Calculations on Ca3Ga3Ge2SbO14 (P321, trigonal) with HSE yield a V/N of 13 Å3/atom.

With GGA-PBEsol, we obtain for GaAl3As2PSb (Pm, monoclinic) (-0.5% isotropic strain within the (001) plane) a V/N of 23 Å3/atom.

With GAM, we obtain for In2SnTe (I-42d) a V/N of 41 Å3/atom.

Calculations on B3AlP2As2 (R3m, rhombohedral) with r²SCAN yield a V/N of 15 Å3/atom.

Calculations on Mo3C2 (R-3c) with r²SCAN yield a V/N of 12 Å3/atom.

Calculations on Pd2B (P6_3/mmc, hexagonal) with GGA-PBEsol yield a V/N of 12 Å3/atom. Experiment gives Pd2B (Pnnm) a volume of 12.47 Å³/atom (diffraction).

Calculations on BaLu2Se3 (P-3m1, trigonal) with GGA-PBEsol yield a V/N of 25 Å3/atom.

With MACE-MPA-0 (machine-learned potential), we obtain for Pb3SSeTe (I4mm, tetragonal) a V/N of 31 Å3/atom.

With PET-MAD-S 1.6 (machine-learned potential), we obtain for Nb4CN2 (I-4m2) a V/N of 12 Å3/atom.

Calculations on Ru3Sb (P6_3/mmc, hexagonal) with GGA-PBEsol yield a V/N of 15 Å3/atom.

Calculations on AuTlBr4 (C2/m, monoclinic) with rVV10 yield a V/N of 33 Å3/atom.

With SCAN, we obtain for TiRhAs (F-43m) a V/N of 16 Å3/atom. When TiRhAs (Pnma) is measured, the volume is 14.88 Å³/atom (diffraction).